crystal & space group & case & method & result & expt. \\
\hline
ilmenite nickel titanium trioxide & - & DFT+U geometry obtained with the r2SCAN functional & r²SCAN+U with independent particles and HSE06's gap, at long wavelengths & refr. index 2.24; birefringence Δn 0.124 & - \\
skutterudite PrRu4P12 & - & - & vdW-DF-cx & unit-cell parameter a 8.054 Å & a = 8.049 Å (skutterudite) \\
cubic dinickel orthosilicate & Fd-3m & - & B3LYP & bulk elastic modulus 209 GPa & bulk modulus = 227 GPa (single crystal, single-crystal X-ray diffraction in a diamond cell) \\
tetragonal Re2Al & I4/mmm & - & r²SCAN0 & formation enthalpy -0.42 eV per atom & - \\
marokite (CaMn2O4) & - & - & SCAN & longitudinal velocity of sound 7.01 km/s; transverse sound velocity 4.07 km/s; Debye temp. 605 K & - \\
Cu3CdTi4O12 & Im-3 & - & r²SCAN+rVV10 & local spin moment on Cu 0.64 Bohr magnetons & - \\
BGO (bismuth orthogermanate) & - & based on the r2SCAN crystal structure & an optimally tuned hybrid with spin-orbit coupling & calculated band-gap energy 5.13 eV & band gap = 4.1 eV (eulytite, 298 K, approximate value) \\
berthierite (FeSb2S4) & Pnma & - & hybrid DFT (HSE06) & local spin moment on Fe 3.55 Bohr magnetons & - \\